Computed values

Within MACE-MPA-0 (machine-learned potential), Al3P2As (P3m1) (using the Ga3P2As cell parameters) is found to have a bulk modulus of 88 GPa.
Sr2TiBiO6 (Fm-3m) was studied in LAK, where its calculated band gap equals 0.00 eV.
PdNi6AuIn4 (Pmm2) was studied in PW91, where its calculated band gap equals 0.00 eV.
ordered Sc0.5Al0.5N (C2/m) (-1% [001] uniaxial strain) was studied in DFT (PBE), where its volume equals 10.0 Å³/atom.
Within PET-MAD-S 1.6+D3(BJ) (machine-learned potential), In5AlP6 (Pm) is found to have a bulk modulus of 69 GPa.
Sn2W2S7Se (P3m1) was studied in DFT-LDA (remark: doubtful: it includes the strain energy of another functional's geometry), where its energy of formation equals -0.52 eV/atom.
tantalum ditelluride (TaTe2) (P63/mmc) was studied in r2SCAN+rVV10, where its volume equals 27.3 Å³/atom. When TaTe2 (C2/m) is measured, the volume is 26.32 Å³/atom (diffraction).
Within DFT (PBE), RuIr (P4/mmm) is found to have a density of states within about 0.2 eV of the Fermi level of 0.948 states/eV per atom and a mean Fermi velocity of 6.701 10⁵ m/s.
ZnSiCS (P3m1) was studied in HSE06@PBE, where its calculated band gap equals 2.41 eV.
MnCuTe2 (P-3m1) was studied in PET-OMat-S (machine-learned potential), where its bulk modulus equals 57 GPa.
cubic STO (under 6 GPa pressure) was studied in PBE0, where its calculated smallest direct gap equals 4.497 eV. Experiment gives SrTiO3 (perovskite, Pm-3m) at ambient pressure a smallest direct gap of 3.75 eV (ellipsometry).
C14 ZrMn2 (P63/mmc) was studied in r2SCAN meta-GGA (remark: doubtful: it includes the strain energy of another functional's geometry), where its energy of formation equals 0.14 eV/atom. When ZrMn2 (P63/mmc) is measured, the formation enthalpy is -66.6 kJ/mol (high-temperature drop calorimetry).
Within GFN1-xTB (tight binding), ordered Ge0.125Si0.875 (P-43m) ((001) plane strained biaxially by -3.6%) is found to have an energy relative to the unstrained cell of 25.16 meV/atom and a mean in-plane stress, positive in tension of -5.221 GPa.
TiMo3N4 (P-6m2) ((11-20) plane strained biaxially by +3%) was studied in LAK, where its calculated band gap equals 0.00 eV.
Within DFT (PBEsol), SnSi2O6 (C2) (-2.25% biaxial strain in the (001) plane, other dimensions held) is found to have a mean electron mass of 0.54 m_e.
germanium carbide (GeC) (P3m1) was studied in r2SCAN meta-GGA, where its elastic constant C33 equals 471.8 GPa, its elastic constant C44 equals 140.8 GPa, its Poisson's ratio (Hill average) equals 0.167, its Vickers hardness (empirical estimate) equals 24.59 GPa, its longitudinal speed of sound in a polycrystal equals 8.305 km/s and its transverse speed of sound in a polycrystal equals 5.253 km/s.
MgCo2O3 (P3m1) was studied in rigid-ion Morse (force field), where its bulk modulus equals 119 GPa.
NaY2FeO6 (R-3) was studied in SevenNet-l3i5 (machine-learned potential), where its elastic constant C44 equals 17.43 GPa, its Poisson's ratio (Hill average) equals 0.356, its longitudinal speed of sound in a polycrystal equals 4.615 km/s, its transverse speed of sound in a polycrystal equals 2.180 km/s and its elastic Debye temperature equals 314.8 K.
Zr8Al2C3N3 (P-3m1) was studied in PW91 (remark: doubtful: it includes the strain energy of another functional's geometry), where its energy of formation equals -1.18 eV/atom.
rhodium metal (Rh) was studied in DFT (PBEsol), where its density of states within about 0.2 eV of the Fermi level equals 1.282 states/eV per atom, its mean Fermi velocity equals 6.204 10⁵ m/s and its melting point equals 2227 K. In the lab, it shows a melting point of 1970 °C, or 2243 K (rounded to nearest 10 C).
Within MACE-MPA-0 (machine-learned potential), Ga5Al3P4As4 (R3m) is found to have an energy of formation of -0.45 eV/atom.
NbWCr2N2 (P4/nmm) ((100) plane strained biaxially by +1.5%) was studied in r2SCAN meta-GGA, where its density of states within about 0.4 eV of the Fermi level equals 0.395 states/eV per atom, its energy relative to the unstrained cell equals 8.218 meV/atom and its mean in-plane stress, positive in tension equals 7.989 GPa.
VNbSe4 (Pmma) was studied in HSE06 hybrid DFT, where its calculated band gap equals 0.00 eV.
MgAgCu (Imma) (+2% uniaxial strain along [010], other dimensions held) was studied in PET-OMAD-S (machine-learned potential), where its energy relative to the unstrained cell equals 2.741 meV/atom and its uniaxial stress, positive in tension equals 2.614 GPa.
BST50 (BaSrTi2O6) (Fm-3m) (-3% [111] uniaxial strain) was studied in CHGNet 0.3.0 (machine-learned potential), where its volume equals 12.5 Å³/atom.
A sheet of HfTiS2Se2 (+1.5% uniaxial strain along the shortest lattice vector) was studied in HSE06 hybrid DFT, where its calculated band gap equals 0.93 eV.
Al2PAs (P-4m2) (+4.5% shear strain between [100] and [001]) was studied in PBE0, where its calculated smallest direct gap equals 2.761 eV.
potassium azide (KN3) (P4/mmm) was studied in DFT-LDA, where its mean electron mass equals 0.66 m_e.
Within MACE-MPA-0 (machine-learned potential), GaIn3O6 (R3) is found to have a volume of 12.3 Å³/atom.
TiMo3CN3 (P3m1) was studied in r2SCAN meta-GGA, where its lattice constant a equals 2.876 Å, its lattice constant c equals 11.21 Å, its density equals 8.059 g/cm³, its mean distance to the nearest neighbour equals 2.156 Å, its shortest distance from Mo to its first shell of neighbours equals 2.137 Å and its longest distance from Mo to its first shell of neighbours equals 2.248 Å.
KPCO (R3m) was studied in DFT (PBEsol), where its mean electron mass equals 2.32 m_e.
Within DFT (PBE), TbCrB4 (Pbam) is found to have an energy of formation of -0.66 eV/atom.